Within PET-OMat-S (machine-learned potential), wurtzite InN (P63mc) (+2.4% biaxial strain in the (0001) plane, other dimensions held) (remark: without LO-TO splitting) is found to have a top zone-centre optical mode of 507 1/cm. Measurements on InN (F-43m) find a highest zone-centre phonon of 457 cm⁻¹ (film, Raman scattering).

Within LDA, LiBaF3 (lithium barium fluoride) (Pm-3m) (remark: without LO-TO splitting) is found to have a top zone-centre optical mode of 405 1/cm.

L10 TiGa (P4/mmm) (-2.4% uniaxial strain along [001]) was studied in MACE-MPA-0 (machine-learned potential) (remark: without LO-TO splitting), where its top zone-centre optical mode equals 253 1/cm.

Within r2SCAN, RbZn4As3 (P4/mmm) ((001)-plane biaxial strain: +1.5%, cell clamped out of plane) (remark: without LO-TO splitting) is found to have a top zone-centre optical mode of 225 1/cm.

Within PBEsol, InGa2Sb3 (P3m1) (remark: without LO-TO splitting) is found to have a top zone-centre optical mode of 206 1/cm.

Within GFN1-xTB (tight binding), rock-salt titanium nitride (Fm-3m) (remark: without LO-TO splitting) is found to have a top zone-centre optical mode of 283 1/cm.

Within PET-MAD-S 1.6 (machine-learned potential), Sr2AuP (Cmcm) (remark: without LO-TO splitting) is found to have a top zone-centre optical mode of 268 1/cm.

SnGeSiO6 (P2) was studied in rigid-ion Morse (force field) (remark: without LO-TO splitting), where its top zone-centre optical mode equals 1050 1/cm.

GaAs (gallium arsenide) (F-43m) (at the lattice parameters of GaP) was studied in PBEsol (remark: without LO-TO splitting), where its top zone-centre optical mode equals 304 1/cm. Experiment gives unstrained GaAs (F-43m) a highest zone-centre phonon of 269.1 cm⁻¹ (polycrystal, 295 K, micro-Raman).

SrAl2SnO6 (R32) was studied in MACE-MPA-0+D3(BJ) (machine-learned potential) (remark: without LO-TO splitting), where its top zone-centre optical mode equals 776 1/cm.

ZnIn2Te4 (zinc indium telluride) (I-4) (under 6 GPa) was studied in LDA (remark: without LO-TO splitting), where its top zone-centre optical mode equals 225 1/cm. Experiment gives ZnIn2Te4 (I-4) at ambient pressure a highest zone-centre phonon of 171 cm⁻¹ (far-infrared reflectivity).

Within MACE-MPA-0 (machine-learned potential), a two-dimensional structure of Bi2Te2Se (biaxially strained in plane by +1.6%) (remark: without LO-TO splitting) is found to have a top zone-centre optical mode of 184 1/cm.

ordered Hf0.5Ti0.5O2 (Pmc21) ((100)-plane biaxial strain: +1.5%, cell clamped out of plane) was studied in r2SCAN (remark: without LO-TO splitting), where its top zone-centre optical mode equals 958 1/cm.

Ga2Al2SiO8 (C2/m) was studied in MACE-MPA-0 (machine-learned potential) (remark: without LO-TO splitting), where its top zone-centre optical mode equals 884 1/cm.

A two-dimensional structure of TiSe2 (titanium diselenide) was studied in PBEsol (remark: without LO-TO splitting), where its top zone-centre optical mode equals 309 1/cm.

In2AlGaS6 (P-6m2) was studied in SevenNet-0 (machine-learned potential) (remark: without LO-TO splitting), where its top zone-centre optical mode equals 384 1/cm.

Ba3Zr2SnO9 (P4/mmm) was studied in MACE-MPA-0 (machine-learned potential) (remark: without LO-TO splitting), where its top zone-centre optical mode equals 702 1/cm.

Li4PbSe2I2 (P4/mmm) (uniaxially strained by +3.6% along [100]) was studied in PBE (remark: without LO-TO splitting), where its top zone-centre optical mode equals 412 1/cm.

B20 CoSi (P213) was studied in PBEsol (remark: without LO-TO splitting), where its top zone-centre optical mode equals 441 1/cm. In experiments on it, the highest zone-centre phonon is 423.4 cm⁻¹ (B20 cubic, single crystal, 40 K, inelastic neutron scattering).

Within EAM (force field), Pt3Pd5 (Cmm2) (remark: without LO-TO splitting) is found to have a top zone-centre optical mode of 218 1/cm.

Within PBE, RuAl2 (I4/mmm) (remark: without LO-TO splitting) is found to have a top zone-centre optical mode of 440 1/cm.

Within PBE, NaGe2 (P-3m1) (on the lattice of SrGe2) (remark: without LO-TO splitting) is found to have a top zone-centre optical mode of 224 1/cm.

Within PET-OMat-S+D3(BJ) (machine-learned potential), monoclinic indium monoselenide (under 1 GPa) (remark: doubtful: it relaxed to a cell whose proportions differ from the given one's by over 8%; without LO-TO splitting) is found to have a top zone-centre optical mode of 212 1/cm. Experiment gives InSe (γ (3R), R3m) at ambient pressure a highest zone-centre phonon of 225 cm⁻¹ (single crystal, A1 nonpolar mode, Raman scattering).

WS2 (P63/mmc) was studied in LDA (remark: without LO-TO splitting), where its top zone-centre optical mode equals 445 1/cm. Experimentally, WS2 (P63/mmc) has a highest zone-centre phonon of 438.3 cm⁻¹ (powder, 300 K, infrared reflectance).

Within PET-OMat-S (machine-learned potential), ScAl3C3 (P-6m2) (remark: without LO-TO splitting) is found to have a top zone-centre optical mode of 705 1/cm.

Within PET-MAD-S 1.6+D3(BJ) (machine-learned potential), ordered Mo0.5W0.5S2 (P-6m2) (remark: without LO-TO splitting) is found to have a top zone-centre optical mode of 442 1/cm.

TaNb2ZrN4 (R3m) was studied in PET-MAD-S 1.6 (machine-learned potential) (remark: without LO-TO splitting), where its top zone-centre optical mode equals 567 1/cm.

spinel MnIn2O4 ((001)-plane biaxial strain: +1.5%, cell clamped out of plane) was studied in PBE (remark: without LO-TO splitting), where its top zone-centre optical mode equals 505 1/cm.

Within PBEsol, CaS (Fm-3m) (on the lattice of SrS) (remark: without LO-TO splitting) is found to have a top zone-centre optical mode of 143 1/cm. In the lab, unstrained CaS (Fm-3m) shows a highest zone-centre phonon of 229 cm⁻¹ (single crystal, infrared reflection).

graphite (carbon) (P63/mmc) (ε_biax = -1% in the (0001) plane) was studied in r²SCAN+rVV10 (remark: without LO-TO splitting), where its top zone-centre optical mode equals 1661 1/cm. Experiment gives unstrained C (graphite, P63/mmc) a highest zone-centre phonon of 1588 cm⁻¹ (E2u intralayer mode, IR active, infrared reflectance).

Within rigid-ion Morse (force field), zinc-blende ZnO ((111)-plane biaxial strain: +3%, cell clamped out of plane) (remark: without LO-TO splitting) is found to have a top zone-centre optical mode of 410 1/cm. When unstrained ZnO (P63mc) is measured, the highest zone-centre phonon is 551.7 cm⁻¹ (single crystal, 10 K, inelastic neutron scattering).

Within AM05, a two-dimensional structure of PbZnTe2 (remark: without LO-TO splitting) is found to have a top zone-centre optical mode of 205 1/cm.